Calculated properties

B2 CoFe in Pm-3m, No. 221 by GGA-PBE => magnetic moment 2.25 μB/atom [observed: saturation moment per atom = 2.35 μB (CuZn type, 0 K, ordered state)]
MnSbS2Br in C2/m, spins alternating (001) planes by GGA-PBE => magnetic moment 0.00 μB/atom
Ba2FeVO6 in Pmm2, No. 25, biaxial ε∥ = -4.5%, (100) plane by GGA-PBEsol => magnetic moment 0.32 μB/atom
FeIrMn2 in Fm-3m, No. 225 by GGA-PBEsol => magnetic moment 1.76 μB/atom
chromite (FeCr2O4), biaxial ε∥ = -2%, (001) plane by GGA-PBEsol => magnetic moment 0.28 μB/atom [observed: unstrained FeCr2O4 (spinel, Fd-3m): saturation moment per atom = 0.12 μB]
AgMnO2 in P6_3/mmc, No. 194 by HSE03 => magnetic moment 1.00 μB/atom
KLaCr2O6 in P4/mmm, No. 123, 4 GPa by LDA => magnetic moment 0.40 μB/atom
NiFe in C2/m, No. 12 by GGA-PBEsol => magnetic moment 1.62 μB/atom [observed: Fe0.5Ni0.5 (alloy, Fm-3m): saturation moment per atom = 1.65 μB (magnetisation)]